{"formula": "WMoAl₂", "sg": "Pmmm", "xc": "WC", "remark": "doubtful", "mean Fermi velocity [10⁵ m/s]": 5.772}
{"formula": "Rb₂ZnO₂", "sg": "Ibam", "xc": "SevenNet-0 (machine-learned potential)", "shear modulus (Hill average) [GPa]": 8.26, "Young's modulus (Hill average) [GPa]": 22.76, "Poisson's ratio (Hill average)": 0.378, "longitudinal speed of sound in a polycrystal [km/s]": 3.055, "transverse speed of sound in a polycrystal [km/s]": 1.355, "elastic Debye temperature [K]": 168.2}
{"formula": "ScIn2AlO6", "sg": "C2/m", "xc": "r2SCAN", "mean electron mass [m_e]": 0.33}
{"formula": "Ga₃AlN₄", "sg": "R3m", "xc": "PBEsol", "volume [Å³/atom]": 11.2}
{"formula": "TiAgF6", "sg": "P-1", "case": "+1.5% biaxial strain in the (001) plane", "xc": "MVS", "largest spin moment on one atom [μB]": 0.672}
{"formula": "Ba2HfPdO6", "sg": "Fm-3m", "xc": "PET-OMAD-S (machine-learned potential)", "bulk modulus [GPa]": 161}
{"formula": "Ca₂AuSn", "sg": "P4/mmm", "xc": "rev-vdW-DF2", "remark": "doubtful: it includes the strain energy of another functional's geometry", "energy of formation [eV/atom]": -0.78}
{"formula": "Hf₂PdGa", "sg": "Fm3̄m", "xc": "PET-MAD-S 1.6 (machine-learned potential)", "elastic constant C11 [GPa]": 132.9, "elastic constant C12 [GPa]": 157.7, "elastic constant C44 [GPa]": 40.46}
{"formula": "ScSbNi₂O₆", "sg": "R3", "case": "biaxial ε∥ = -0.5%, (112̄0) plane", "xc": "PBEsol+DMFT", "remark": "not the ground state", "largest lasting moment of a d shell in the paramagnet [μB]": 1.886, "largest instantaneous moment of a d shell [μB]": 1.920}
{"formula": "BiSI", "sg": "P3m1", "xc": "r2SCAN+D3(BJ)", "volume [Å³/atom]": 32.8, "measured": "BiSI (Pnma): volume = 29.62 Å³/atom (diffraction)"}
{"formula": "CsVP₂", "sg": "Fd3̄m", "xc": "PET-OMAD-S (machine-learned potential)", "bulk modulus [GPa]": 45}
{"formula": "Au₂CdSnTe₄", "sg": "I4̄2m", "xc": "PET-OMat-S (machine-learned potential)", "remark": "without LO-TO splitting", "top optical phonon [cm-1]": 161}